With DFT-LDA, we obtain for SnZnO₂ (P4mm) a theoretical band gap of 1.42 eV.
Calculations on trimagnesium diphosphide (Pn3̄m) with GGA-PBEsol yield a unit-cell parameter a of 5.982 angstrom, a density ρ of 2.092 g/cm3 and an average nearest-neighbor distance ⟨d_NN⟩ of 2.590 angstrom. Measurements on Mg3P2 (Pn-3m) find a = 5.92 Å (diffraction). Measurements on Mg3P2 (cubic, anti-Mn2O3 type, Ia-3) find a density of 2.06 g/cm³.
Calculations on CuGaTi₂O₆ (R3) (+0.8% strain applied along the [11̄00] axis) with GGA-PBE yield a ⟨ε_⊥⟩ of -0.269 %.
With GGA-PBEsol, we obtain for a 2D sheet of BiSbTe₃ (in-plane strain: +1%, biaxial) an average nearest-neighbor distance ⟨d_NN⟩ of 3.048 angstrom, a vertical distance between the top and bottom atoms of 7.354 angstrom, a minimum distance from Sb to its nearest neighbors of 2.999 angstrom and a d_max from Sb to its first coordination shell of 3.155 angstrom.
Calculations on PdNi (R3̄m) (ε_biax = +1.5% in the (0001) plane) with AM05 yield a magnetization M of 0.51 Bohr magnetons per atom.
Calculations on SrZnSi3 (I4mm) with r2SCAN meta-GGA yield a mean density of states in a window of roughly ±0.2 eV centred on E_F of 0.286 states/eV per atom.
With PBE+D3(BJ), we obtain for Janus PtSSe (P3m1) (+0.8% biaxial strain in the (0001) plane) a strain component in the direction normal to (0001) of -1.120 %.
With PET-OMat-S (machine-learned potential), we obtain for ordered Ta₀.₅Nb₀.₅P (Pmc2₁) a cell volume per atom of 18.5 Å3/atom.
With PET-OMAD-S (machine-learned potential), we obtain for Sb (Im-3m) a shear modulus (VRH average) of 15.27 GPa, a polycrystalline Young's modulus (Hill) of 42.64 GPa and a relative total energy (R3̄m phase taken as zero) of 179.2 meV/atom. As measured, Sb (R-3m) has a Young's modulus of 80 GPa (293 K). As measured, Sb (trigonal, R-3m) has a shear modulus of 20 GPa.
With SevenNet-0 (machine-learned potential), we obtain for BaSrTiZrO₆ (Pmmm) a compression modulus of 160 GPa.
Calculations on CdHgZn2S4 (P3m1) with PET-OMat-S (machine-learned potential) yield a cell volume per atom of 23.3 Å3/atom.
Calculations on Y₃Al₂InN₆ (P31m) with LAK yield an electron effective mass of 0.27 m_0.
With Vashishta (force field), we obtain for orthorhombic tridymite (silicon(IV) oxide) (C222₁) (ε_biax = -2% in the (001) plane) a cell volume per atom of 13.9 Å3/atom. In experiments on unstrained SiO2 (C2221), the volume is 15.08 Å³/atom (diffraction).
With DFT-LDA, we obtain for RhCo (P6̄m2) a mean density of states in a window of roughly ±0.2 eV centred on E_F of 1.519 states/eV per atom, an average electron speed at the Fermi level of 2.931 10⁵ m/s, a spin polarization near the Fermi level of 17.37 %, a largest on-site spin moment of 1.555 μ_B and a relative energy E_rel vs. the CuPt-type polymorph of -15.32 meV/atom.
With GW (G0W0@PBEsol), we obtain for LiBaAs (P-6m2) (+2.4% biaxial strain in the (0001) plane, other dimensions held) a theoretical E_g^dir of 1.000 eV.
With revPBE, we obtain for rock-salt vanadium(III) nitride (Fm3̄m) a mean density of states in a window of roughly ±0.2 eV centred on E_F of 0.887 states/eV per atom.
Calculations on hexagonal diamond elemental silicon with r2SCAN meta-GGA (remark: without LO-TO splitting) yield an ω_max(Γ) of 514 cm-1. In experiments on it, the highest zone-centre phonon is 516 cm⁻¹ (4-layer polytype, powder, Raman at room temperature).
With DFT-LDA, we obtain for inverse spinel dizinc stannate (Imma) a cell volume per atom of 11.3 Å3/atom.
With GGA-PBE, we obtain for Pb₃SnTi₂O₉ (Pmm2) (ε_biax = +1.2% in the (010) plane) a cell volume per atom of 14.8 Å3/atom.
Calculations on LuCo₂F₈ (I4̄2m) with PBE+U yield a formation energy of -3.03 eV atom⁻¹.
Calculations on Mg₃Al (Pm3̄m) with GGA-PBE yield a mean density of states in a window of roughly ±0.2 eV centred on E_F of 0.405 states/eV per atom, an average electron speed at the Fermi level of 10.07 10⁵ m/s, a shear modulus (VRH average) of 24.58 GPa, a polycrystalline Young's modulus (Hill) of 62.53 GPa, an elastic constant C11 of 72.45 GPa and an elastic constant C12 of 32.35 GPa.
With GGA-PBEsol, we obtain for Pd₈PI (P4̄) (-2% strain applied along the [110] axis) a mean density of states in a window of roughly ±0.2 eV centred on E_F of 0.461 states/eV per atom.
With r2SCANh, we obtain for caesium nickel chloride (P6₃/mmc) (-1.2% strain applied along the [0001] axis) a theoretical band gap of 3.65 eV. Experimentally, unstrained CsNiCl3 (P63/mmc) has an optical gap of 3.51 eV (powder, diffuse reflectance).
Calculations on CuAsO₂ (P4mm) with r2SCAN meta-GGA yield a mean density of states in a window of roughly ±0.2 eV centred on E_F of 0.263 states/eV per atom and an average electron speed at the Fermi level of 6.083 10⁵ m/s.
With r2SCAN+rVV10, we obtain for NbReSTe₃ (P3m1) a density ρ of 7.905 g/cm3, an average nearest-neighbor distance ⟨d_NN⟩ of 2.649 angstrom, a unit-cell parameter a of 3.553 angstrom, a c-axis length of 13.34 angstrom and an average Nb-site bond length (6 nearest neighbors) of 2.777 angstrom.
With GGA-PBEsol, we obtain for fcc elemental ruthenium a mean density of states in a window of roughly ±0.2 eV centred on E_F of 1.048 states/eV per atom, an average electron speed at the Fermi level of 6.951 10⁵ m/s, a shear modulus (VRH average) of 204.7 GPa, a polycrystalline Young's modulus (Hill) of 512.2 GPa, an elastic constant C11 of 521.8 GPa and an elastic constant C44 of 271.9 GPa. As measured, Ru (hcp, P63/mmc) has a Young's modulus of 413.8 GPa. As measured, Ru (hexagonal, P63/mmc) has a shear modulus of 170 GPa (293 K).
Calculations on Ru3Ag (Cmmm) with GGA-PBEsol (remark: without LO-TO splitting) yield an ω_max(Γ) of 253 cm-1.
Calculations on cubic titanium(IV) carbide (external pressure of 12 GPa) with DFT-LDA yield a cell volume per atom of 9.3 Å3/atom. As measured, TiC (Fm-3m) at ambient pressure has a volume of 10.13 Å³/atom (diffraction).
Calculations on TiGeSi (C2/c) (-1.6% biaxial strain in the (001) plane) with GGA-PBEsol yield a mean density of states in a window of roughly ±0.2 eV centred on E_F of 0.363 states/eV per atom, a strain energy E_s of 8.596 meV/atom and an average in-plane stress (σ_xx + σ_yy)/2 (tensile > 0) of -5.438 GPa.
Calculations on SrTiO3 (P4mm) (at 1.5 GPa) with GW (G0W0@PBE) yield a theoretical band gap of 3.35 eV. As measured, SrTiO3 (perovskite, Pm-3m) at ambient pressure has a band gap of 3.25 eV (ellipsometry).
With PET-OMat-S (machine-learned potential), we obtain for HfTaNbN₃ (I4mm) an elastic constant C11 of 449.3 GPa, an elastic constant C12 of 295.9 GPa, an elastic constant C13 of 128.7 GPa, an elastic constant C33 of 458.6 GPa and an elastic constant C44 of -7.88 GPa.
With r2SCAN+SOC, we obtain for a 2D sheet of silicon(IV) fluoride a CBM depth below vacuum of 2.90 eV.